Simulation summary

PBE gives AlInSb₂ in P-4m2 (-2.25% biaxial strain in (001), no Poisson relaxation) (remark: doubtful) a minimum optical phonon frequency ω_min at the Γ point (imaginary modes negative) of 42.12 cm-1.

PBE gives BaPbTiSnO6 in Aem2 an energy per atom referenced to the Imm2 atomic arrangement of 1.628 meV/atom.

LDA gives zirconium monosulfide in P4/nmm (biaxially strained by -0.75% in the (001) plane) a volume per atom of 16.8 Å^3/atom. When unstrained ZrS (P4/nmm) is measured, the volume is 19.88 Å³/atom (diffraction).

PBEsol gives CuI₆Na₂Sb in P4/m a volume per atom of 35.4 Å^3/atom.